Computed values

With r2SCAN, under hydrostatic pressure, we obtain for In₂BeS₄ [No. 121] a bulk modulus B under hydrostatic conditions of 48 GPa. With r2SCAN+rVV10, we obtain for vacancy-ordered double perovskite SnCs₂Cl₆ [No. 225] an average volume per atom of 30.2 Å3/atom. Measurements on SnCs2Cl6 (Fm-3m) find a volume of 30.78 Å³/atom (diffraction). With r2SCAN+rVV10, we obtain for K2PtCl6-type TiRb₂Cl₆ a ΔEf of -2.19 eV atom⁻¹. As measured, TiRb2Cl6 (Fm-3m) has a formation enthalpy of -1767 kJ/mol, or -2.035 eV/atom. Calculations on SnZn₂S₄ [No. 121] with r²SCAN yield an average volume per atom of 22.5 Å3/atom. Calculations on NiAs-type BiRh with r²SCAN yield a ΔEf of -0.19 eV atom⁻¹. With r²SCAN, we obtain for ZnAg₂I₄ [No. 121] a ρ of 5.05 g/cm3, a signed distance to the hull of all other phases (positive above) of 1 meV atom⁻¹ and a cohesive energy (E_coh) of 2.23 eV atom⁻¹. Calculations on ScInS2 [R-3m] with r2SCAN+rVV10 yield a net spin moment of 0.00 Bohr magnetons per atom. With r²SCAN, we obtain for wurtzite-derived Mg₂PN₃ a high-frequency dielectric constant ε∞ (r2SCAN) of 3.97. Calculations on Ag₂SiS₃ [No. 36] with HSE06 yield a net spin moment of 0.00 Bohr magnetons per atom. Calculations on Heusler Co2MnSi [Fm-3m] with r²SCAN yield a calculated energy band gap of 0.00 eV. Experimentally, Co2MnSi (Fm-3m) has a band gap of 0 eV (full-Heusler, metallic, no gap). Calculations on vacancy-ordered double perovskite TiCs₂Cl₆ with r2SCAN+rVV10 yield a ΔEf of -2.24 eV atom⁻¹. Measurements on TiCs2Cl6 (Fm-3m) find a formation enthalpy of -1797 kJ/mol. Calculations on Ga₂BeSe₄ [No. 121] with r²SCAN yield a ρ of 4.90 g/cm3, a signed distance to the hull of all other phases (positive above) of -10 meV atom⁻¹ and a cohesive energy (E_coh) of 3.58 eV atom⁻¹. Calculations on chalcopyrite GaAgS₂ [No. 122] with HSE06 yield a calculated energy band gap of 2.29 eV. In the lab, it shows a band gap of 2.73 eV. Calculations on Sr2PBr [R-3m] with r2SCAN+rVV10 yield a ΔEf of -1.83 eV atom⁻¹. With DD-RSH-CAM with spin-orbit coupling, we obtain for Zn₂GeS₄ [No. 121] a calculated energy band gap of 4.26 eV. With HSE06, we obtain for Sr₂PI [No. 166] a calculated Eg (direct) of 2.38 eV. Calculations on InLuSe₂ [No. 166] with r²SCAN yield a high-frequency dielectric constant ε∞ (r2SCAN) of 8.70. Calculations on Ca2PI [R-3m] with evGW0 yield a calculated energy band gap of 3.14 eV. Calculations on Ca2BiI [R-3m] with r2SCAN+rVV10 yield a ΔEf of -1.36 eV atom⁻¹. Calculations on LuTlTe₂ [No. 166] with r2SCAN+rVV10 yield a net spin moment of 0.00 Bohr magnetons per atom. Calculations on chalcopyrite AlCuSe₂ [No. 122] with HSE06 yield a calculated Eg (direct) of 2.28 eV. As measured, it has a band gap of 2.65 eV (chalcopyrite, 110 K). With HSE06, we obtain for HfK₂Br₆ [No. 225] a calculated energy band gap of 4.21 eV. With r²SCAN, we obtain for NbMg₂N₃ [No. 36] a ρ of 3.86 g/cm3, a signed distance to the hull of all other phases (positive above) of 44 meV atom⁻¹ and a cohesive energy (E_coh) of 5.23 eV atom⁻¹. With r2SCAN+rVV10, we obtain for Ba₂PI [No. 166] a calculated energy band gap of 1.45 eV. With r²SCAN, we obtain for Sn₂Ag₂Sr [No. 139] a net spin moment of 0.00 Bohr magnetons per atom. With r2SCAN+rVV10, we obtain for Sr₂SbBr [No. 166] a ΔEf of -1.70 eV atom⁻¹. With HSE06, we obtain for vacancy-ordered double perovskite TiCs₂Br₆ a calculated Eg (direct) of 2.74 eV. With r²SCAN, we obtain for RhSb [No. 62] a ρ of 10.01 g/cm3, a signed distance to the hull of all other phases (positive above) of -69 meV atom⁻¹, a cohesive energy (E_coh) of 4.52 eV atom⁻¹ and a Fermi-level density of states of 0.37 per eV per atom. In experiments on it, the density is 10.27 g/cm³ (MnP type, bracketed value, consistent with X-ray cell). With r2SCAN+rVV10, we obtain for ScInSe2 [R-3m] a ρ of 5.27 g/cm3, a signed distance to the hull of all other phases (positive above) of 36 meV atom⁻¹ and a cohesive energy (E_coh) of 4.43 eV atom⁻¹. Calculations on Sn₂Cu₂Ba [No. 139] with r²SCAN yield a ρ of 6.96 g/cm3, a signed distance to the hull of all other phases (positive above) of 56 meV atom⁻¹, a cohesive energy (E_coh) of 3.63 eV atom⁻¹ and a Fermi-level density of states of 0.37 per eV per atom. Calculations on chalcopyrite AlCuS₂ [No. 122] with r²SCAN yield an average volume per atom of 18.4 Å3/atom. When it is measured, the volume is 18.57 Å³/atom (diffraction). With an optimally tuned hybrid (PBE-based), we obtain for InYSe₂ [No. 166] a tuned short-range exact-exchange mixing parameter of 29.6 % and a ⟨r²⟩ − ⟨r⟩² of the Wannier function used for tuning of 2.83 Å².